{"compound": "monoclinic GaNbS4", "space_group": "P2/m", "method": "PET-OMAD-S+D3(BJ) (machine-learned potential)", "remark": "without LO-TO splitting", "maximum zone-center phonon frequency (no LO-TO splitting) [cm-1]": 355}
{"compound": "orthorhombic In3PAs2", "space_group": "Cmc2_1", "method": "PBEsol", "E_form [eV/atom]": -0.2}
{"compound": "Cu2GeHfO4", "space_group": "P-3m1", "method": "PBE", "DOS within ~0.2 eV of EF [states/eV per atom]": 0.301}
{"compound": "RbCaInP2", "space_group": "P-4m2", "method": "WC", "calculated energy gap [eV]": 0.8}
{"compound": "AlCu", "space_group": "Pmmn", "system": "+3.6% biaxial strain in the (010) plane", "method": "PBE", "DOS within ~0.2 eV of EF [states/eV per atom]": 0.287, "mean Fermi speed [10⁵ m/s]": 8.446, "avg. in-plane stress (+ = tension) [GPa]": 2.886}
{"compound": "monoclinic ScYAl2N4", "space_group": "P2/m", "method": "mBJ", "average electron effective mass [m₀]": 0.44}
{"compound": "Cr3Si", "space_group": "Fm-3m", "system": "+3% biaxial strain in the (110) plane", "method": "PBEsol", "remark": "doubtful", "volume per atom [Å³ per atom]": 12, "measured": "unstrained Cr3Si (Pm-3n): volume = 11.81 Å³/atom (diffraction)"}
{"compound": "triclinic KCoP2O7", "space_group": "P-1", "method": "PBE+U", "magnetization M [Bohr magnetons per atom]": 0.0}
{"compound": "alpha-Sn", "space_group": "Fd-3m", "method": "PET-OMat-S (machine-learned potential)", "remark": "without LO-TO splitting", "maximum zone-center phonon frequency (no LO-TO splitting) [cm-1]": 178, "measured": "Sn (diamond cubic (alpha-Sn), Fd-3m): highest zone-centre phonon = 198 cm⁻¹ (film, 300 K, Raman spectroscopy)"}
{"compound": "rocksalt CaSe", "space_group": "Fm-3m", "system": "0.5 GPa", "method": "HSE06+D3(BJ)", "calculated direct gap Eg,dir [eV]": 4.075, "measured": "CaSe (NaCl structure, Fm-3m) at ambient pressure: smallest direct gap = 4.9 eV (2 K, at X)"}
{"compound": "In3Ga2N4As", "space_group": "Imm2", "method": "GFN1-xTB (tight binding)", "polycrystalline shear modulus in the Voigt-Reuss-Hill approximation [GPa]": 20.85, "VRH-averaged elastic modulus E [GPa]": 57.44, "VRH Poisson's ratio": 0.378, "theoretical Vickers hardness (Hv, empirical model) [GPa]": 3.148, "polycrystalline P-wave velocity [km/s]": 4.196, "vt (polycrystal) [km/s]": 1.860}
{"compound": "Cd2STe", "space_group": "P3m1", "system": "+3% biaxial strain in the (0001) plane", "method": "PBEsol", "ε⊥ (normal to the (0001) plane) [%]": -2.532}
{"compound": "Pb2BiTaO6", "space_group": "Amm2", "method": "mBJ", "calculated direct gap Eg,dir [eV]": 2.817}
{"compound": "tetragonal SrMn2B2O6", "space_group": "I-42m", "method": "PBE+U", "a-axis lattice constant [angstrom]": 9.381, "unit-cell parameter c [angstrom]": 6.993}
{"compound": "B2 CoGa", "space_group": "Pm-3m", "system": "-3.6% uniaxial strain along [110]", "method": "AM05", "lowest optical-branch frequency at the BZ center (negative for an imaginary mode) [cm-1]": 237.7}
{"compound": "Pb3CoNb2O9", "space_group": "Cm", "method": "r2SCAN", "highest spin moment of any atom [Bohr magnetons]": 2.690}
{"compound": "rhombohedral ZrGe2N4", "space_group": "R3m", "system": "+3% uniaxial strain parallel to [0001]", "method": "HSE06", "calculated energy gap [eV]": 1.8}
{"compound": "cubic MgCr2Te4", "space_group": "Fd-3m", "system": "5 GPa", "method": "AM05", "remark": "doubtful: the gap is so narrow that the bands may be crossed or inverted", "calculated energy gap [eV]": 0.1}
{"compound": "Mg2SSe", "space_group": "R-3m", "system": "+2.4% biaxial strain in the (11-20) plane, other dimensions held", "method": "PBEsol", "direction-averaged hole mass mh (harmonic mean) [m₀]": 0.386, "strain energy [meV atom⁻¹]": 11.07, "avg. in-plane stress (+ = tension) [GPa]": 3.731}
{"compound": "A15 Nb3Ga", "space_group": "Pm-3n", "method": "MACE-MPA-0 (machine-learned potential)", "E_form [eV/atom]": -0.2}
{"compound": "monoclinic TaPt3Se8", "space_group": "P2/m", "system": "(100) biaxial strain, ε = +2.4%", "method": "WC", "remark": "doubtful: the average over energy may be far from the value at the Fermi level itself, and can even change the other way", "DOS within ~0.4 eV of EF [states/eV per atom]": 0.389}
{"compound": "triclinic Ge2Sb2Te5", "space_group": "P1", "method": "PBE", "volume per atom [Å³ per atom]": 33}
{"compound": "monoclinic Ca2Ti2MnO8", "space_group": "C2/m", "system": "+2% (001) biaxial strain, out-of-plane dimension fixed", "method": "PBEsol", "highest spin moment of any atom [Bohr magnetons]": 2.407, "strain energy [meV atom⁻¹]": 8.633, "avg. in-plane stress (+ = tension) [GPa]": 5.625}
{"compound": "β-PbO2", "space_group": "P42/mnm", "system": "+1.6% uniaxial strain along [110], other dimensions held", "method": "PBE", "⟨dNN⟩ [angstrom]": 2.212, "distance from lead to the closest atom in its first coordination shell [angstrom]": 2.205, "maximum distance from Pb to its first-shell neighbors [angstrom]": 2.252}
{"compound": "RuNiGe4", "space_group": "R-3m", "system": "+2% uniaxial strain along [11-20]", "method": "PET-MAD-S 1.6 (machine-learned potential)", "strain energy [meV atom⁻¹]": 1.095, "tension-positive uniaxial stress [GPa]": 1.086}
{"compound": "Li2PtP2O7", "space_group": "Imma", "method": "PBE+U", "average electron effective mass [m₀]": 2.98}
{"compound": "Hf2Zr3N5", "space_group": "C2/m", "method": "PET-OMat-S (machine-learned potential)", "compression modulus [GPa]": 242}
{"compound": "SiO2", "space_group": "Fd-3m", "method": "MACE-MPA-0+D3(BJ) (machine-learned potential)", "polycrystalline shear modulus in the Voigt-Reuss-Hill approximation [GPa]": 54.46, "VRH-averaged elastic modulus E [GPa]": 145.5, "single-crystal elastic constant C11 [GPa]": 187.4, "single-crystal elastic constant C12 [GPa]": 128.4, "single-crystal elastic constant C44 [GPa]": 82.07, "measured": "SiO2 (amorphous): shear modulus = 31.4 GPa (296 K); SiO2 (amorphous, silica glass): Young's modulus = 76 GPa"}
{"compound": "Li3LaBi2", "space_group": "P-3m1", "system": "+2% biaxial strain in the (0001) plane", "method": "r2SCAN+D3(BJ)-ATM", "strain energy [meV atom⁻¹]": 5.463, "avg. in-plane stress (+ = tension) [GPa]": 1.758}
{"compound": "D022 HfAl3", "method": "PBE", "DOS within ~0.2 eV of EF [states/eV per atom]": 0.320, "mean Fermi speed [10⁵ m/s]": 6.623, "direction-averaged Drude plasma frequency [eV]": 4.806, "basal-plane Drude plasma energy ħω_p [eV]": 4.925, "c-axis Drude plasma frequency [eV]": 4.558, "ρ × λ (directional average) [10⁻¹⁶ Ω m²]": 15.37}
{"compound": "cubic SrTiO3", "system": "3 GPa", "method": "rigid-ion Morse (force field)", "polycrystalline shear modulus in the Voigt-Reuss-Hill approximation [GPa]": 101.9, "VRH-averaged elastic modulus E [GPa]": 257.8, "single-crystal elastic constant C11 [GPa]": 277.7, "single-crystal elastic constant C12 [GPa]": 135.8, "single-crystal elastic constant C44 [GPa]": 129.8, "measured": "SrTiO3 (Pm-3m) at ambient pressure: Young's modulus = 267 GPa; SrTiO3 (cubic perovskite, Pm-3m) at ambient pressure: shear modulus = 117 GPa, C44 = 122 GPa; SrTiO3 (cubic, Pm-3m) at ambient pressure: C11 = 316 GPa (single crystal, 298 K, adiabatic), C12 = 100.64 GPa (single crystal, 298 K)"}
{"compound": "rhombohedral Sn3GeSi", "space_group": "R3m", "system": "(0001) biaxial strain, ε = -1%", "method": "GFN1-xTB (tight binding)", "strain energy [meV atom⁻¹]": 1.784, "avg. in-plane stress (+ = tension) [GPa]": -0.796}